Simulation summary

NbTaC2 (space group R3m) by PET-OMAD-S (machine-learned potential) -> bulk modulus 219 GPa
rhombohedral Ti₂NbMoC₄ (space group R3m) by PET-OMat-S (machine-learned potential) -> bulk modulus 280 GPa
beta′-ZnAg (space group Pm-3m) by GGA-PBEsol -> bulk modulus 116 GPa
CoNiB (space group Ima2) by PET-OMat-S (machine-learned potential) -> bulk modulus 257 GPa
orthorhombic AlIn₂GaAs₂Bi₂ (space group Pmm2) by PET-MAD-S 1.6 (machine-learned potential) -> bulk modulus 47 GPa
rhombohedral Li₂SbTaO₆ (space group R3) by MACE-MPA-0+D3(BJ) (machine-learned potential) -> bulk modulus 82 GPa
cubic La₃YC (space group Pm-3m) by PET-MAD-S 1.6 (machine-learned potential) -> bulk modulus 36 GPa
Sc3AlN4 (space group Pm), on the lattice of In3AlN4 by r2SCAN meta-GGA -> bulk modulus 124 GPa
monoclinic MoP₂ (space group C2/m) by SevenNet-0 (machine-learned potential) -> bulk modulus 174 GPa [lab value: MoP2 (Cmc21): bulk modulus 238 GPa (equation-of-state fit to compression data)]
BaAuInAs2 (space group P3m1) by optB88-vdW -> bulk modulus 46 GPa
BAlPSb (space group P3m1) by MACE-MPA-0 (machine-learned potential) -> bulk modulus 77 GPa
rutile SnO₂ by r2SCAN meta-GGA -> bulk modulus 210 GPa [lab value: bulk modulus 205 GPa]
rhombohedral Mg₂Zn₃Se₂Te₃ (space group R3m) by PET-OMAD-S (machine-learned potential) -> bulk modulus 46 GPa
tetragonal FeCo₂Ni (space group P4/mmm) by EAM (force field) -> bulk modulus 161 GPa
zinc-blende MgS by PET-OMat-S (machine-learned potential) -> bulk modulus 55 GPa [lab value: MgS (Fm-3m): bulk modulus 78.9 GPa (powder, high-pressure equation of state)]
B1 AlN by r2SCAN meta-GGA -> bulk modulus 278 GPa [lab value: bulk modulus 221 GPa (rocksalt)]
orthorhombic Ce₂GaSb₄As (space group Cmmm) by PET-OMat-S (machine-learned potential) -> bulk modulus 58 GPa
tetragonal TiMoAgCu₂ (space group I4mm) by MACE-MPA-0 (machine-learned potential) -> bulk modulus 133 GPa
cubic Mg₃Bi (space group Pm-3m) by GGA-PBE -> bulk modulus 40 GPa
CuAu-I-type PtMn by GGA-PBEsol (remark: not the ground state) -> bulk modulus 176 GPa
β-In₂Se₃, lattice parameters set to Sb₂Se₃ values by PBE+D3(BJ) -> bulk modulus 24 GPa [lab value: unstrained In2Se3 (beta' (monoclinic, layered), C2/m): bulk modulus 41.7 GPa (powder, synchrotron XRD in diamond anvil cell)]
monoclinic Ta₂WC₃ (space group C2/m) by GGA-PBEsol -> bulk modulus 360 GPa
trigonal MgCdSe₂ (space group P3m1) by GGA-PBEsol -> bulk modulus 49 GPa
orthorhombic Li₃Ag₃Sn₂ (space group Pmm2) by PET-OMAD-S (machine-learned potential) -> bulk modulus 59 GPa
rhombohedral Mg₂Ag₃Zn (space group R-3m) by MACE-MPA-0 (machine-learned potential) -> bulk modulus 69 GPa
monoclinic Cd₂HgZn₂S₅ (space group Cm) by PET-MAD-S 1.6 (machine-learned potential) -> bulk modulus 64 GPa
rhombohedral C₄Si (space group R-3m) by r2SCAN meta-GGA -> bulk modulus 302 GPa
cubic Ba₄ZrSn₃O₁₂ (space group Im-3m) by SevenNet-0 (machine-learned potential) -> bulk modulus 142 GPa
L12 NiAu₃ (space group Pm-3m) by GGA-PBEsol -> bulk modulus 184 GPa
Cd2ZnS3 (space group P3m1), on the lattice of Cd2ZnSe3 by GGA-PBE -> bulk modulus 29 GPa
rhombohedral PbSi₄C₅ (space group R3m) by GGA-PBE -> bulk modulus 177 GPa
ScInAl2O6 (space group R3) by MACE-MPA-0 (machine-learned potential) -> bulk modulus 170 GPa